Computed values

AuTeI (001) [P2₁/c, no. 14], 14.3 Å film
functional: HSE06@PBE
EA: 4.76 eV

Cu₂Al₃ (010) [C2/m, no. 12], 17.5 Å film
functional: DFT-PBEsol
average nearest-neighbour interatomic distance: 2.521 Å
distance between the top and bottom atomic planes of the slab: 16.53 Å
shortest interatomic distance: 2.459 Å

Li2H4O2BrCl [P21/m]
functional: SevenNet-0 (machine-learned potential)
polycrystalline shear wave velocity: 2.330 km/s
Debye temperature from elastic wave velocities: 334.9 K

AuAg (112̄0) [R3̄m, no. 166], 7.3 Å film
functional: WC
electronic density of states near the Fermi level (within about 0.2 eV): 0.318 states/eV per atom

Cs₂RbF₃ [Fmmm, no. 69], Se on the F site (next to 2 Cs and 4 Rb), under -1.2% of biaxial strain in the (110) plane ({100} on the underlying cubic axes), 1 in 15
functional: PBE0@PBE
calculated largest E_g near the Fermi energy: 3.102 eV
calculated ε(lowest unoccupied) − ε(highest occupied): 2.530 eV
net spin magnetisation per cell: 1 μ_B
largest local spin magnetic moment μ_spin: 0.354 μ_B

Nb₂MoN₃ [Cmcm, no. 63]
functional: DFT (r2SCAN)
lattice constant a: 8.825 Å
b: 5.113 Å
c: 5.551 Å

YScAl₂O₆ [R32, no. 155]
functional: DFT-PBE
harmonic mean of the directional hole effective masses: 0.952 m0
Γ-point frequency of the computational cell's topmost phonon branch: 739.0 cm-1

CuTaO₃ [Cmcm, no. 63], neutral vacant O site (3-fold site), 30-atom cell
functional: DFT-PBE
average displacement of first-nearest-neighbor atoms away from the defect site: -0.744 Å
maximum atomic displacement in the host lattice: 1.536 Å

ordered Sn₀.₂Ge₀.₄Si₀.₄ [Cm, no. 8]
functional: MACE-MPA-0 (machine-learned potential)
heat of formation: 0.07 eV/atom

In₆As₅Sb (010) [Cm, no. 8], 6.5 Å film
functional: RPBE+D3
EA: 4.34 eV

Bi₂Sb₄Se₆Te₃ [C2/m, no. 12], nanosheet, 1 layer
functional: PET-OMat-S+D3(BJ) (machine-learned potential)
heat of formation: -0.17 eV/atom

HfTiS4 [P-3m1]
functional: PBE+D3(BJ)
lattice constant a: 3.503 Å
c: 11.28 Å
D_calc: 4.912 g/cc
average nearest-neighbour interatomic distance: 2.480 Å
Ti–neighbour distance averaged over the 6 closest atoms: 2.441 Å

CdIn2Se4 [I-42m]
functional: revTPSS
remark: doubtful: it includes the strain energy of another functional's geometry
heat of formation: -0.54 eV/atom

In₃P₂As [P3m1, no. 156], Ru on the In site (next to 1 As and 3 P), 1 in 12
functional: SCAN
remark: doubtful: the moment doesn't fit the electron count, so bands are partly filled on this k-mesh
net spin magnetisation per cell: 0.602 μ_B
largest local spin magnetic moment μ_spin: 0.331 μ_B

baddeleyite titanium dioxide, Zr on the Ti site, 1 in 8
functional: DFT-PBE
remark: doubtful: it includes the strain energy of another functional's geometry
substitutional energy: -1.25 eV

wurtzite ZnSe [P63mc], (10-10) surface, 10.3 Å film
functional: DFT (LDA)
EA: 3.96 eV
lab value: ZnSe (F-43m): electron affinity 4.09 eV (300 K)

Ge2SSe [P21/m], sheet, 2 layers
functional: DFT (r2SCAN)
ionization potential: 4.91 eV
lab value: Ge2SSe (alloy, Pnma): ionisation energy 5.6 eV (XPS)

ordered Hf₀.₇₅Zr₀.₂₅Se₂ [P3̄m1, no. 164]
functional: PET-OMat-S+D3(BJ) (machine-learned potential)
bulk modulus B: 40 GPa

MnP-type CrP [Pnma], (100) surface, 5.3 Å film
functional: DFT-PBEsol
remark: doubtful
electronic density of states near the Fermi level (within about 0.2 eV): 1.077 states/eV per atom

ordered Ge₀.₅Si₀.₅O₂ (110) [I4₁md, no. 109], 8.6 Å film
functional: DFT-PBEsol
EA: 5.42 eV

BiSb₃Te₆ [Cm, no. 8], nanosheet, 2 layers
functional: PBE+D3
EA: 4.30 eV

iron (Fe) [Fm3̄m, no. 225], (110) face, 9.6 Å film
functional: DFT-PBEsol
remark: doubtful
E_surf: 3.61 J/m²
lab value: Fe (δ, Im-3m): mean surface energy 2.08 J/m² (solid at melting point)

Ag₂Ga₂TeSe₃ [Fmm2, no. 42]
functional: DFT-PBE
calculated ε(lowest unoccupied) − ε(highest occupied): 0.065 eV

Zr3SnGeC3 [R3m]
functional: PET-MAD-S 1.6 (machine-learned potential)
Voigt–Reuss–Hill shear modulus: 41.17 GPa
Young's modulus (Voigt–Reuss–Hill average): 107.9 GPa
Γ-point frequency of the computational cell's topmost phonon branch: 585.3 cm-1